DFT results

SCC-DFTB (tight binding) run on Si in Ia-3, +1% biaxial strain in the (001) plane (remark: without LO-TO splitting) finished: highest zone-center phonon frequency = 462 cm-1; vs expt.: unstrained Si (diamond, Fd-3m): highest zone-centre phonon = 519.5 cm⁻¹ (Raman)
DFT (PBE) run on antiperovskite Co3InN, -1% uniaxial deformation along [111] finished: lattice constant a = 3.848 Å, density = 8.908 g/cm³, mean distance to the nearest neighbour = 2.081 Å, shortest distance from N to its first shell of neighbours = 1.924 Å, longest distance from N to its first shell of neighbours = 1.924 Å, mean transverse strain = 0.310 %; vs expt.: unstrained Co3InN (Pm-3m): a = 3.854 Å (powder diffraction)
DFT (PBE) run on FeTi2P2Cl2 in Cm, #8 (remark: doubtful) finished: computed band gap = 0.00 eV
r2SCAN meta-GGA run on ordered Cu2Sb0.25As0.75 in Amm2, #38 finished: density of states within about 0.4 eV of the Fermi level = 0.302 states/eV per atom